First-principles data

| Compound | Symmetry | System | Functional | Result | measured |
|---|---|---|---|---|---|
| NaTlSe | F-43m | - | r²SCAN+rVV10 | crystallographic density D_x 5.41 g/cm3; ΔE vs. competing phases 146 meV/atom; E_coh 2.75 eV/atom | - |
| TiZn2Sn | P4/mmm | - | r²SCAN | incompressibility 106 GPa | - |
| ScSiSe3 | P-31m | - | HSE | calculated minimum direct band gap 1.93 eV | - |
| Lu3S4 | Cmmm | - | r²SCAN | volume per atom 22.3 Å³/atom | - |
| ZnGa2SiSb4 | I-42m | carriers: both | PBEsol, with HSE06's band energies | magnitude of the Seebeck coefficient at an electron concentration of 10¹⁸ cm⁻³ in that model 270 uV/K; m*_DOS (electrons, HSE06 bands) 0.27 mₑ; hole mobility μ_h along the most favorable axis, calculated with full matrix elements 1400 cm2/V·s; μ_p in the basal plane of a uniaxial (tetragonal, trigonal or hexagonal) crystal 1200 cm2/V·s; hole mobility parallel to the c axis of a uniaxial crystal 1400 cm2/V·s; weighted hole mobility μ(m*_DOS/m_e)^(3/2) 210 cm2/V·s | - |
| PbCdSiSe4 | Fdd2 | - | r²SCAN+rVV10 | volume per atom 26.9 Å³/atom | - |
| monoclinic TiO | - | - | r²SCAN+U | volume per atom 11.1 Å³/atom | volume = 10.80 Å³/atom (diffraction) |
| Mn3Sb | P63/mmc | - | r²SCAN | net magnetization 0.00 μ_B/atom | - |
| PbGe4Te5 | R3m | - | r²SCAN+rVV10 | net magnetization 0.00 μ_B/atom | - |
| SrZn2Sb2 | P-3m1 | - | r²SCAN, with independent particles | optical constant k of the film at 365 nm 2.96; real part of the film's complex refractive index at 365 nm 3.46 | - |
| tetragonal perovskite TiSnO3 | P4mm | - | r²SCAN | largest squared coupling factor of the longitudinal thickness mode 34.6 %; maximum longitudinal piezoelectric strain coefficient 73.7 pC/N; maximum longitudinal piezoelectric stress coefficient 4.39 C/m²; largest thin-film transverse piezoelectric coefficient e31,f 3.77 C/m²; largest g_33 over all crystal orientations 186.1 mV m/N; maximum energy harvesting figure of merit e31,f²/ε 28.9 GPa | - |
| Mg3VS4 | P63/mmc | - | Boltzmann equation in r²SCAN+rVV10 | wave-like tunneling fraction of the lattice thermal conductivity at 300 K from the Boltzmann transport equation with r2SCAN 8.00 %; mean ratio of phonon line width to phonon frequency at 300 K (DFT-BTE, r2SCAN) 1.20 % | - |
| ScCuGa4 | I4/mmm | - | r²SCAN | bulk resistivity at room temperature 13.2 uOhm cm | - |
| Co3Mn7O11 | P1 | - | r²SCAN+U | net magnetization 0.10 μ_B/atom | - |
| KMgSbTe | P4/nmm | - | r²SCAN | lowest of the three principal plasma energies 0.54 eV; plasma frequency anisotropy ω_p,mid/ω_p,max along the principal axes 1; flat-surface solar absorptance 40 %; luminous transmittance in daylight (200 nm film) 2 %; plasmonic quality factor −ε_1/ε_2 at 555 nm 0.46; R at 555 nm 63 % | - |
| Al2SnO5 | C2/m | temperature: 300, grain: 20 | Boltzmann equation in PET-MAD, on a structure that the potential relaxed and DFT didn't | mean LTC at 300 K (phonon Boltzmann equation, machine-learned force field) 11.87 W/(m·K); lattice thermal conductivity along the most conductive direction at 300 K from the Boltzmann transport equation with a machine-learned potential 15.65 W/(m·K); lattice thermal conductivity along the least conductive direction at 300 K (BTE, machine-learned potential) 6.87 W/(m·K); anisotropy factor κ_lat(max)/κ_lat(min) at T = 300 K from the BTE with MLIP force constants 2.28; average isotopically pure lattice thermal conductivity at 300 K (BTE, machine-learning potential) 12.14 W/(m·K); MLIP-predicted mean relative line width of the phonon modes at 300 K from the Peierls-Boltzmann equation 2.26 % | - |